r²SCAN+rVV10 predicts that phosphorus on the bismuth site (site 2 of 2) in Ba8Bi5Te [I-4, no. 82] (1 in 10) (remark: doubtful: it includes the strain energy of another functional's geometry) has a substitution energy of 0.1 eV.
DFT-LDA gives a neutral indium-site vacancy (site 3 of 4) in In7As5Sb2 [I-4m2, no. 119] (28-atom cell, from the pure elements) (remark: doubtful: it includes the strain energy of another functional's geometry) an energy of formation of 2.6 eV.
r²SCAN+SOC gives a (110)-oriented Sr5Au4Ge surface [P4/mmm, no. 123] (10.6 Å film) a work function of 2.7 eV.
HSE06 hybrid DFT gives a neutral Ge vacancy (site 1 of 5) in Sn2Ge5Se2Te5 [Cm] (42-atom cell) a calculated largest energy gap near the Fermi level of 0.769 eV and a calculated occupied-unoccupied gap of 0.000 eV.
HISS predicts that a (11-20)-oriented KScS2 surface [R-3m, no. 166] (9.5 Å film) (remark: doubtful: it includes the strain energy of another functional's geometry) has a surface energy of 0.7 J/m².
r2SCAN meta-GGA predicts that a (110)-oriented Cr2CoGe surface [F-43m, no. 216] (6.0 Å film) (remark: doubtful) has a DOS near EF (about ±0.2 eV) of 0.704 states/eV per atom, a spin polarisation near the Fermi level of 24.39 % and a maximum atom-resolved spin moment of 3.652 μB.
TASK gives a (010)-oriented ordered Mg0.2Zn0.8O surface [Immm, no. 71] (4.3 Å film) an E_vac − E_VBM of 4.8 eV.
GAM predicts that a (10-10)-oriented HfNi3Ge2 surface [P63/mmc, no. 194] (10.5 Å film) has a DOS near EF (about ±0.2 eV) of 0.596 states/eV per atom.
r2SCAN meta-GGA predicts that a (100)-oriented potassium aurate surface [Cmcm, no. 63] (6.5 Å film) has a surface energy of 0.3 J/m².
HSE06 hybrid DFT predicts that ordered MgSe0.5Te0.5 [R-3m, no. 166] has a length of lattice vector a of 4.031 angstrom, a unit cell dimension c of 19.77 angstrom, a ρ_calc of 4.568 g/cm^3, a mean nearest-neighbor separation of 2.822 angstrom and a minimum nearest-neighbour distance of 2.790 angstrom.
HSE06 hybrid DFT gives a (100)-oriented AuCuZn2 surface [Pmmn, no. 59] (4.4 Å film) (remark: doubtful: it includes the strain energy of another functional's geometry) a surface energy of 0.8 J/m².
DFT-LDA gives selenium on the tellurium site in La5InTe4 [I4/m, no. 87] (1 in 16) (remark: doubtful: it includes the strain energy of another functional's geometry) a substitution energy of -0.6 eV.
GGA-PBEsol gives rock-salt ThC [Fm-3m] an E_f of -0.3 eV atom⁻¹. Measurements on it find a formation enthalpy of -123.8 kJ/mol, or -0.6418 eV/atom (298 K, standard enthalpy of formation).
DFT-LDA predicts that Ti2SnS6 [P-31m] has a DOS near EF (about ±0.4 eV) of 0.250 states/eV per atom, a highest phonon frequency at q = 0 for the cell used in the calculation of 377.4 cm⁻¹ and a ΔH_mix relative to SnS2 (P-3m1) and TiS2 (P-3m1) of 88.66 meV per atom.
GGA-PBEsol predicts that a neutral Al vacancy in MnAu2Al [P63/mmc] (32-atom cell) has a DOS near EF (about ±0.4 eV) of 0.397 states/eV per atom, a spin polarisation near the Fermi level of -13.43 %, a total magnetization of the cell of 33.74 μB and a maximum atom-resolved spin moment of 4.124 μB.
GAM gives Ba8SrCa3N4Bi4 [I4/mmm, no. 139] an atomic volume of 33 Å³/atom.